{"formula": "Ti6TaIn5", "sg": "Cmmm", "case": "(010) surface, 6.6 Å film", "xc": "r2SCAN meta-GGA", "work function [eV]": 4.37}
{"formula": "yttrium ruthenium iridium silicide (YRuIrSi2)", "sg": "I-4m2", "case": "neutral Y vacancy, 25-atom cell, μi = μi(pure element)", "xc": "MACE-MPA-0 (machine-learned potential)", "defect formation energy [eV]": 4.44}
{"formula": "CdHg3S2Se2", "sg": "Amm2", "xc": "HSE06 hybrid DFT", "calculated band gap [eV]": 0.44}
{"formula": "Pd2Al intermetallic", "case": "slab cut parallel to the (001) plane, approximately 15 Å thick, with Pt on the outermost Pd sites", "xc": "HSE06 hybrid DFT", "remark": "doubtful", "work function [eV]": 5.27}
{"formula": "WMoS2Se2", "case": "As substituting for S (next to 2 Mo and 1 W) in a sheet, 1 in 12", "xc": "GGA-PBEsol", "substitution energy E_sub [eV]": 2.20}
{"formula": "InP (indium phosphide)", "sg": "P4_2/mnm", "case": "(100) slab, 10.8 Å thick", "xc": "HSE06 hybrid DFT", "calculated band gap [eV]": 1.82, "expt.": "bulk InP (sphalerite, F-43m): band gap 1.35 eV (at Γ)"}
{"formula": "sodium lithium antimonide (NaLi2Sb)", "sg": "Fm-3m", "case": "(110) slab, 16.7 Å thick", "xc": "GGA-PBEsol", "surface energy γ [J m-2]": 0.55}
{"formula": "Bi2Al4O9", "sg": "Pbam", "xc": "r2SCAN+D3(BJ)-ATM", "formation energy [eV/atom]": -2.69}
{"formula": "ZrV2O7", "sg": "Pa-3", "case": "Sb substituting for Zr, 1 in 4", "xc": "HSE06 hybrid DFT", "remark": "doubtful: it includes the strain energy of another functional's geometry", "substitution energy E_sub [eV]": 8.19}
{"formula": "TiWCr2N2", "sg": "P4mm", "case": "C substituting for N (next to 1 Cr, 1 Ti and 4 W), 1 in 8", "xc": "r2SCAN+rVV10", "electronic DOS in a window of about ±0.4 eV centered on the Fermi energy [states/eV per atom]": 0.398}
{"formula": "ordered Ga0.8Al0.2As", "sg": "I-4m2", "xc": "r2SCAN meta-GGA", "a-axis length [Å]": 4.010, "cell length c [Å]": 28.34}
{"formula": "titanium ruthenium antimonide (Ti2Ru3Sb2)", "sg": "R3m", "case": "neutral Ti-on-Ru antisite defect (site 2 of 3), 28-atom supercell", "xc": "r2SCAN meta-GGA", "mean outward displacement of first-shell atoms from the defect site [Å]": 0.026, "maximum host-atom displacement [Å]": 0.101}
{"formula": "ordered AlP0.5As0.5", "sg": "P-6m2", "case": "(11-20) slab, 7.3 Å thick", "xc": "r2SCAN meta-GGA", "electronic DOS in a window of about ±0.2 eV centered on the Fermi energy [states/eV per atom]": 0.191}
{"formula": "Hf3TiSe8", "sg": "R-3m", "case": "sheet, 1 layer", "xc": "HSEsol", "calculated direct gap Eg,dir [eV]": 0.815}
{"formula": "NbFe2Te3", "sg": "P21/m", "case": "sheet, 2 layers", "xc": "HSEsol", "highest spin magnetic moment among all atomic sites [Bohr magnetons]": 3.141}
{"formula": "ScPd4Au3 intermetallic", "sg": "I4/mmm", "case": "(100) slab, 8.2 Å thick", "xc": "GGA-PBEsol", "EA [eV]": 4.85}
{"formula": "NaFeSO4F", "sg": "P-1", "case": "H atom occupying an O lattice site (site 4 of 4), 1 of 16 replaced", "xc": "GGA-PBEsol", "remark": "doubtful: the cell isn't fully relaxed", "substitution energy E_sub [eV]": 3.45}
{"formula": "Y2RhNiAl intermetallic", "sg": "Imm2", "case": "(100) slab, 6.2 Å thick", "xc": "mBEEF", "work function [eV]": 3.38}
{"formula": "hafnium tantalum niobium carbide (Hf2Ta3Nb2C7)", "sg": "I4mm", "case": "N atom occupying a C lattice site (site 6 of 7), 14.3% N doping", "xc": "r2SCAN meta-GGA", "electronic DOS in a window of about ±0.4 eV centered on the Fermi energy [states/eV per atom]": 0.285}
{"formula": "Y4CuZn2Ga intermetallic", "sg": "R-3m", "xc": "GGA-PBEsol", "remark": "without LO-TO splitting", "maximum zone-center phonon frequency (no LO-TO splitting) [1/cm]": 168}
{"formula": "TaRuCu2 intermetallic", "sg": "I4/mmm", "case": "(100) slab, 7.3 Å thick", "xc": "HSE06 hybrid DFT", "calculated band gap [eV]": 0.00}
{"formula": "Mg2Pd4AuBi intermetallic", "sg": "R-3m", "case": "(11-20) slab, 6.8 Å thick", "xc": "r2SCAN meta-GGA", "mean nearest-neighbour distance [Å]": 2.674, "distance between the top and bottom atomic planes of the slab [Å]": 5.295, "smallest interatomic separation [Å]": 2.591}
{"formula": "In3GaN2As2", "sg": "Cm", "xc": "GGA-PBEsol", "θD from the mean sound velocity [K]": 299.4}
{"formula": "CuMoO4 (copper molybdate)", "sg": "Cmcm", "case": "neutral Mo vacancy, 36-atom supercell", "xc": "GGA-PBEsol", "remark": "doubtful: the cell isn't fully relaxed", "net spin magnetization integrated over the cell [Bohr magnetons]": 8.089, "highest spin magnetic moment among all atomic sites [Bohr magnetons]": 0.660}
{"formula": "Ba2AuCu intermetallic", "sg": "Fm-3m", "xc": "r2SCAN meta-GGA", "volume per atom [Å3/atom]": 30.9}
{"formula": "BaVO3Cl", "sg": "Pnma", "case": "I atom occupying a Cl lattice site, 1 of 8 replaced", "xc": "HSE06 hybrid DFT", "substitution energy E_sub [eV]": 1.69}
{"formula": "Ca2Pb", "sg": "Pnma", "case": "(100) surface, 11.0 Å film", "xc": "HSEsol", "calculated band gap [eV]": 0.62, "expt.": "bulk Ca2Pb (Pnma): band gap 0.46 eV (temperature dependence of resistivity)"}
{"formula": "AcCuTeO6", "sg": "P312", "case": "(11-20) slab, 7.8 Å thick", "xc": "r2SCAN+D3(BJ)", "remark": "doubtful: it includes the strain energy of another functional's geometry", "surface energy γ [J m-2]": 1.40}
{"formula": "nickel hafnium arsenide (NiHfAs2)", "sg": "P4/nmm", "case": "(100) slab, 9.5 Å thick", "xc": "r2SCAN+rVV10", "electronic DOS in a window of about ±0.2 eV centered on the Fermi energy [states/eV per atom]": 0.651}
{"formula": "ordered ZnS0.75Se0.25", "sg": "P6_3mc", "case": "Bi atom occupying a Se lattice site, 1 of 6 replaced", "xc": "r2SCAN meta-GGA", "a-axis length [Å]": 3.863, "cell length c [Å]": 25.51, "average bond length at the dopant site (4 nearest neighbors) [Å]": 2.608, "relative change in mean atomic volume [%]": 1.377}
{"formula": "Pt2Cu intermetallic", "case": "slab cut parallel to the (001) plane, approximately 11 Å thick, with Ni on the outermost Pt sites", "xc": "r2SCAN+SOC", "net magnetic moment μ [μB per atom]": 0.30}
{"formula": "rubidium gold bromide (Rb2AuBr4)", "sg": "P4/mmm", "xc": "GGA-PBEsol", "formation energy [eV/atom]": -1.20}